Within PET-OMat-S (machine-learned potential), HfNiSi in F-43m, No. 216 (-2.25% biaxial strain in the (001) plane, other dimensions held) is found to have a lowest zone-center optical phonon frequency (negative if imaginary) of 255.2 1/cm. Within PBEsol, GaIn2Sb3 in Cmcm is found to have an average DOS within approximately ±0.4 eV of the Fermi level of 0.546 states/eV per atom. As measured, Ga0.25Al0.75N (alloy, wurtzite, P63mc) has a band gap of 5.25 eV (film, 300 K, deep-UV photoluminescence). Within HSE06@PBE, ordered Ga₀.₂₅Al₀.₇₅N in Pm, No. 6 (+1.5% biaxial strain in the (001) plane) is found to have a calculated Eg of 4.68 eV. Tl₂Ga₂SSe₃ in P3m1, No. 156 (at 1.5 GPa) was studied in PBE+D3(BJ), where its (V − V0)/V0 equals -4.373 %. Sc₂BiAlO₆ in R3, No. 146 was studied in MACE-MPA-0+D3(BJ) (machine-learned potential), where its Hill shear modulus equals 62.43 GPa, its E_Hill equals 165.7 GPa, its single-crystal elastic constant C11 equals 266.8 GPa, its single-crystal elastic constant C12 equals 137.9 GPa, its single-crystal elastic constant C13 equals 106.3 GPa and its single-crystal elastic constant C33 equals 219.6 GPa. In4GaSb5 in R3m was studied in vdW-DF, where its formation energy per atom equals -0.15 eV/atom. Within r2SCAN0, RbMg₂AsS in I-4m2, No. 119 is found to have a calculated minimum direct band gap of 2.586 eV. Within PBEsol, GeSi2C2Sn in Imm2 is found to have a lattice parameter along the a axis of 3.110 Å, a lattice parameter b of 11.40 Å, a c-axis length of 4.981 Å, a ρ of 5.106 g cm⁻³ and an average nearest-neighbour interatomic distance of 2.043 Å. Within HSE06@PBE, KNaHI in P4mm, No. 99 is found to have a calculated Eg of 4.46 eV. Measurements on ZrSiO4 (zircon, I41/amd) find a formation enthalpy of -2033.4 kJ/mol (298 K). Within SevenNet-0 (machine-learned potential), ZrSiO₄ (zirconium silicate) in Fmmm, No. 69 is found to have a formation energy per atom of -2.93 eV/atom. Within PBE, a 2D sheet of PtS₂ (platinum disulfide) is found to have a lowest zone-center optical phonon frequency (negative if imaginary) of 286.5 1/cm. A 2D sheet of TiSnF₈ (-1% biaxial strain in its plane) was studied in PBE, where its VBM depth below vacuum equals 10.71 eV. BeCo₂Ge in Fm-3m, No. 225 was studied in WC, where its average DOS within approximately ±0.2 eV of the Fermi level equals 0.488 states/eV per atom and its mean Fermi velocity ⟨vF⟩ equals 2.916 10⁵ m/s. MgSn₂ZnO₄ in P4mm, No. 99 was studied in SevenNet-0 (machine-learned potential) (remark: doubtful: it includes the strain energy of another functional's geometry), where its formation energy per atom equals -1.47 eV/atom. Within MACE-MPA-0 (machine-learned potential), Li2PdIn in F-43m is found to have a mean atomic volume of 16.6 Å3/atom. SnGe9 in Imm2 was studied in PBE, where its mean atomic volume equals 25.2 Å3/atom.